DFT results

- ZrPt2Se6 [C2/m], -1.2% biaxial strain in the (001) plane: HSE06+D3 calculated E_g (direct) 1.197 eV, hole effective mass m_h* harmonically averaged over directions 0.461 m_e
- YSc7N8 [R-3m]: r2SCAN calculated E_g (direct) 1.216 eV
- InAl7As7P [Cm], +3% biaxial strain in the (100) plane: r2SCAN calculated E_g (direct) 1.766 eV
- C7H3ClN2O2 [P-1], -1.6% uniaxial strain along [010]: LDA calculated E_g (direct) 2.625 eV
- BaScSiF [P4/nmm]: SCAN+rVV10 calculated E_g (direct) 0.880 eV
- C6H4INO [P21]: CAM-B3LYP calculated E_g (direct) 5.575 eV
- thortveitite-type In2Ge2O7 [C2/m], +1.5% shear strain between [001] and [010]: HSE06 calculated E_g (direct) 3.890 eV, hole effective mass m_h* harmonically averaged over directions 1.397 m_e, strain energy 0.642 meV per atom, shearing stress 1.065 GPa [observed: unstrained In2Ge2O7 (C2/m): band gap 4.43 eV]
- MgZnCo4S8 [F-43m], -3% biaxial strain in the (111) plane, other dimensions held: evGW@r²SCAN calculated E_g (direct) 1.710 eV
- CaMgGe [P-62m], +1.6% uniaxial strain along [0001]: HSE06 calculated E_g (direct) 0.208 eV, median energy of optical excitations 2.493 eV
- Kr [Fm-3m]: B3PW91 calculated E_g (direct) 9.217 eV [observed: Kr (solid, Fm-3m): band gap 11.6 eV (single crystal)]
- SbSe2 [C2/m], +2% biaxial strain in the (001) plane: HSE06+D3 calculated E_g (direct) 1.273 eV, strain energy 5.987 meV per atom, average in-plane normal stress (+ tensile, − compressive) 1.748 GPa
- K2TiBr4I2 [C2/m]: AM05 calculated E_g (direct) 1.278 eV
- BaScAgSe3 [P2_1/m], +1.6% biaxial strain in the (001) plane, other dimensions held: PBEsol calculated E_g (direct) 0.688 eV
- HfTi3O8 [Immm], +1.6% uniaxial strain along [100]: HSE06 calculated E_g (direct) 3.750 eV, hole effective mass m_h* harmonically averaged over directions 1.948 m_e, strain energy 3.476 meV per atom, stress along the uniaxial loading direction (positive for tension) 6.358 GPa
- Sr2Ca2MgCdP4 [Cm], +2% uniaxial strain along [100]: GW (G0W0 from HSE06) calculated E_g (direct) 2.241 eV
- brownmillerite Ba2In2O5: HSE06 calculated E_g (direct) 2.195 eV [observed: optical gap 2.94 eV (at an unstated temperature, by diffuse reflectance spectroscopy, on a polycrystal)]
- 6H hexagonal perovskite Ba3SrTa2O9, +1.6% biaxial strain in the (0001) plane: HSE06 calculated E_g (direct) 5.677 eV, strain energy 3.969 meV per atom, average in-plane normal stress (+ tensile, − compressive) 2.663 GPa
- CsCl-type MgO, at 8 GPa: HSE06 calculated E_g (direct) 5.894 eV, hole effective mass m_h* harmonically averaged over directions 1.031 m_e [observed: MgO (rock-salt, Fm-3m) at ambient pressure: band gap 7.8 eV (approximate)]
- Ca3SiO [Imma], +2% uniaxial strain along [100], other dimensions held: r2SCAN calculated E_g (direct) 0.287 eV [observed: unstrained Ca3SiO (Imma): band gap 0.87 eV (powder, diffuse reflectance)]
- Pb3Be3S2Se4 [Cm], -0.75% uniaxial strain along [010]: HSE06 calculated E_g (direct) 2.072 eV, median energy of optical excitations 5.217 eV
- Hg2Cd3S4Se [I-4m2], on the lattice of Hg2Mg3S4Se: r2SCAN calculated E_g (direct) 0.795 eV
- Nb2O5 [P-1], at 8 GPa: GW (G0W0 from HSE06) calculated E_g (direct) 3.905 eV [observed: Nb2O5 (orthorhombic, Pbam) at ambient pressure: band gap 3.5 eV]
- Sr2CN2F2 [P-3m1]: optB86b-vdW calculated E_g (direct) 3.622 eV
- MgTiBr6 [R-3]: HSE06 calculated E_g (direct) 2.366 eV, hole effective mass m_h* harmonically averaged over directions 0.637 m_e, VRH shear modulus G 16.98 GPa, Young's modulus E in the Hill approximation 40.59 GPa, second-order elastic constant C11 38.87 GPa, second-order elastic constant C12 5.95 GPa
- MgBe3Ge4P8 [C2], -0.75% biaxial strain in the (001) plane: PBEsol calculated E_g (direct) 0.902 eV
- RhBO3 [R-3c]: HSE06 calculated E_g (direct) 3.322 eV
- HfSn3S6Se2 [P3m1], +3% biaxial strain in the (10-10) plane, other dimensions held: rev-vdW-DF2 calculated E_g (direct) 0.770 eV
- Ge2ZrF8 [C2/m]: rSCAN calculated E_g (direct) 4.697 eV
- La2S2Se [R-3m]: CAM-B3LYP calculated E_g (direct) 6.556 eV
- PbZrO3 [Amm2], +1.5% shear strain between [100] and [010]: QSGW calculated E_g (direct) 4.684 eV
- AgSc4AlSe8 [P-42m], -1.2% uniaxial strain along [100]: HSE06 calculated E_g (direct) 2.582 eV, strain energy 0.229 meV per atom, stress along the uniaxial loading direction (positive for tension) -0.183 GPa
- K3BP2 [C2/c]: HSE06 calculated E_g (direct) 2.635 eV, hole effective mass m_h* harmonically averaged over directions 1.139 m_e